{"formula": "orthorhombic ordered PdGe0.5Si0.5", "sg": "Pmc2_1", "xc": "r²SCAN", "Si 3p PDOS per atom integrated over occupied states": 2.7, "DOS-weighted average of E − EF over occupied Si 3p states [eV]": -4.18}
{"formula": "cubic Ta6InSb", "sg": "Pm-3", "xc": "r²SCAN", "mean Bader charge on tantalum atoms [e]": 0.29, "mean Bader charge on indium atoms [e]": -0.65, "mean Bader charge on antimony atoms [e]": -1.11}
{"formula": "KNa2MgH5", "sg": "Immm", "xc": "r²SCAN+SOC", "valence-band spin-splitting energy [meV]": 0.00, "spin-splitting coefficient αVB [eV Å]": 0.00, "spin splitting of the conduction band [meV]": 0.00, "conduction band spin splitting parameter αc [eV Å]": 0.00}
{"formula": "monoclinic ordered RuI1.5Cl1.5", "sg": "Pm", "xc": "r²SCAN+rVV10", "net spin moment [Bohr magnetons per atom]": 0.00}
{"formula": "monoclinic NaInP2S7", "sg": "C2", "xc": "r²SCAN", "VB1–VB2 splitting [eV]": 0.33}
{"formula": "orthorhombic RhPt6Ge", "sg": "Fmmm", "xc": "r²SCAN", "mean Bader charge on rhodium atoms [e]": 0.15, "mean Bader charge on platinum atoms [e]": -0.15, "mean Bader charge on germanium atoms [e]": 0.76}
{"formula": "C2H2F3NO", "sg": "P212121", "xc": "r²SCAN+rVV10", "average volume per atom [Å³/atom]": 10.1, "expt.": "volume 11.06 Å³/atom (143 K, diffraction)"}
{"formula": "tetragonal Hf2GaBi3", "sg": "P-4m2", "xc": "r²SCAN", "G-modulus [GPa]": 51.4, "Young's modulus [GPa]": 129, "Poisson's ratio ν": 0.25, "ρ [g cm⁻³]": 12.1, "bulk modulus [GPa]": 86.4, "universal anisotropy index A^U": 0.35}
{"formula": "hexagonal Ni6Si2P", "sg": "P-62m", "xc": "r²SCAN", "electronic density of states at the Fermi level N(EF) [per eV per atom]": 0.21}
{"formula": "triclinic Mn3O2F4", "sg": "P-1", "xc": "r²SCAN+U", "electron DOS effective mass [m₀]": 0.85, "effective density of states for electrons at T = 300 K [cm⁻³]": 2e+19, "energy separation to the next conduction band of the same spin [eV]": 0.39, "absolute energy difference between the majority- and minority-spin conduction band edges [eV]": 2.54, "effective mass of a hole (m*h) [m₀]": 3.0, "density of states effective mass of holes [m₀]": 4.2}
{"formula": "DyAl", "sg": "Pm-3m", "xc": "r²SCAN", "incompressibility [GPa]": 68}
{"formula": "tetragonal Pd14AgSn", "sg": "P4/mmm", "xc": "r²SCAN", "average Bader volume per Pd atom [Å³]": 15.4, "average Bader volume per Ag atom [Å³]": 14.8, "average Bader volume per Sn atom [Å³]": 14.8}
{"formula": "monoclinic V3Sb4", "sg": "C2/m", "xc": "r²SCAN", "formation energy per atom [eV/atom]": -0.25}
{"formula": "triclinic C12H17NO5S", "sg": "P-1", "xc": "r²SCAN+rVV10", "electron effective mass [m₀]": 7.50}
{"formula": "tetragonal Li2Sc2NiPdPb2", "sg": "P-4m2", "xc": "r²SCAN+SOC", "valence-band spin-splitting energy [meV]": 18, "spin splitting of the conduction band [meV]": 8, "conduction band spin splitting parameter αc [eV Å]": 0.14}
{"formula": "SrLa4Bi5", "sg": "Immm", "xc": "r²SCAN+rVV10", "average volume per atom [Å³/atom]": 36.8}
{"formula": "monoclinic CaIn3Bi2", "sg": "C2/c", "xc": "r²SCAN+rVV10", "ρλ figure of merit along the worst transport axis [×10⁻¹⁶ Ω m²]": 31.4}
{"formula": "orthorhombic Cu2PdSn", "sg": "Pmmn", "xc": "HSE06", "calculated energy band gap [eV]": 0.00}
{"formula": "Sc5Pd4Ge6", "sg": "Immm", "xc": "r²SCAN", "Ge 4p PDOS per atom integrated over occupied states": 3.1, "DOS-weighted average of E − EF over occupied Ge 4p states [eV]": -3.38}
{"formula": "Y2ZrCo9", "sg": "R-3m", "xc": "r²SCAN", "ρλ figure of merit along the worst transport axis [×10⁻¹⁶ Ω m²]": 16.2, "current spin polarisation P [%]": 58}
{"formula": "monoclinic RbPd(SO4)2", "sg": "C2/m", "xc": "r²SCAN", "hole effective mass along the b axis [m₀]": 3.9, "hole effective mass along [100] [m₀]": 12}
{"formula": "rhombohedral La8PTe4S3", "sg": "R-3m", "xc": "r²SCAN+rVV10", "wavelength of the reflectance dip [nm]": 590, "reflectivity at the dip [%]": 12}
{"formula": "Ca(ClO2)2", "sg": "Ccce", "xc": "r²SCAN+rVV10", "hole effective mass along [100] [m₀]": 2.4, "hole effective mass along the b axis [m₀]": 3.6, "hole effective mass along c [m₀]": 17}
{"formula": "monoclinic Ca3Pd7As4", "sg": "C2/m", "xc": "r²SCAN", "mean Bader charge on calcium atoms [e]": 1.41, "mean Bader charge on palladium atoms [e]": -0.36, "mean Bader charge on arsenic atoms [e]": -0.43}